DFT results

[PBEsol] CGe₄Pb [P3m1]: calculated bandgap = 0.0 eV
[optB88-vdW] Ge₂Pd₂Y [I4/mmm]: formation energy per atom = -0.7 eV per atom
[HSE06] LuSe₄Ta [P2/c], uniaxial strain ε = -2% along [010]: atomic volume = 24 A^3/atom
[r²SCAN+SOC] In2Ga2AsSbP2 [Pm], at 0.5 GPa: atomic volume = 25 A^3/atom
[PBEsol] Ag2Cu2TiTe4 [I-42m], +1.5% biaxial strain in the (001) plane: min. optical phonon freq. at Γ (imag. as negative) = 47.55 1/cm
[PBEsol] Ga₂PtRh₃ [P2/m], (001)-plane biaxial strain: +3%, cell clamped out of plane: density of states within about 0.2 eV of the Fermi energy = 0.760 states/eV per atom, strain energy = 36.75 meV per atom, average in-plane stress (tensile positive) = 12.98 GPa
[PBEsol] HgAl4As4Se [R3m]: min. optical phonon freq. at Γ (imag. as negative) = 24.22 1/cm
[r²SCAN+D3(BJ)] B₃KS₅ [P1], uniaxial strain ε = +2.4% along [010]: strain energy = 4.658 meV per atom, uniaxial stress (+ tensile, − compressive) = 3.105 GPa
[LC-ωPBE] AlGa₂N₃ [I-4m2], uniaxial strain ε = -0.8% along [110]: calculated minimum direct energy gap = 9.341 eV; vs experiment: AlGa2N3 (alloy, P63mc): band gap = 4.09 eV (film, photoluminescence peak)
[AM05] MnMo₂Pt₄V [Cmmm], at the lattice parameters of Ta₂MnVPt₄: total magnetic moment per atom = 0.3 μB per atom
[HSEsol] ZrAl7 [Fm-3m]: atomic volume = 17 A^3/atom
[LDA] Ag₂SiTe₃ [P2₁/c]: calculated bandgap = 0.4 eV
[PBEsol] DyPtSi₃ [I4mm]: atomic volume = 17 A^3/atom
[PBEsol] GeLaO₅Sc [C2/c]: static ε_r = 24
[r2SCAN] CuGaSeTe [Cc]: shear modulus (VRH average) = 29.98 GPa, polycrystalline Young's modulus (Hill) = 77.33 GPa, maximum zone-centre phonon frequency ω_max of the modelled cell = 234.2 1/cm, E_mix (ref. CuGaSe₂ and CuGaTe₂, both I-42d) = 14.16 meV per atom, polycrystalline Poisson's ratio ν (Hill average) = 0.290, longitudinal sound speed in the polycrystalline material = 4.191 km s⁻¹
[EAM (force field)] Ag₂Al₅ [C2/m]: atomic volume = 17 A^3/atom
[PBEsol] Cu₄Te₄Ti [I-42m], under 8 GPa: min. optical phonon freq. at Γ (imag. as negative) = 53.45 1/cm
[PBEsol] ordered Sr₀.₂₅Ca₀.₇₅S [P4/mmm], uniaxial strain ε = +1.5% along [110]: static ε_r = 13
[MACE-MPA-0 (machine-learned potential)] AgCo₃Ni₂ [P4/mmm] (remark: without LO-TO splitting): highest phonon wavenumber at q = 0 (without LO–TO splitting) = 232 1/cm
[PBEsol] ordered Sc₀.₂₅In₀.₇₅N [P-43m]: calculated minimum direct energy gap = 1.133 eV
[PBEsol] GaIn₂N₃ [P-3m1], +1.5% [0001] uniaxial strain, lateral dimensions fixed: strain energy = 2.920 meV per atom, uniaxial stress (+ tensile, − compressive) = 5.672 GPa
[HSE06] As₂B₄InP₃ [R3m], under 1.5 GPa: atomic volume = 15 A^3/atom
[HSE06] Ni₅Sc [F-43m], +0.8% biaxial strain parallel to (111): calculated bandgap = 0.0 eV
[SevenNet-0 (machine-learned potential)] Ca₂N₂Sr [P-3m1]: min. optical phonon freq. at Γ (imag. as negative) = 105.0 1/cm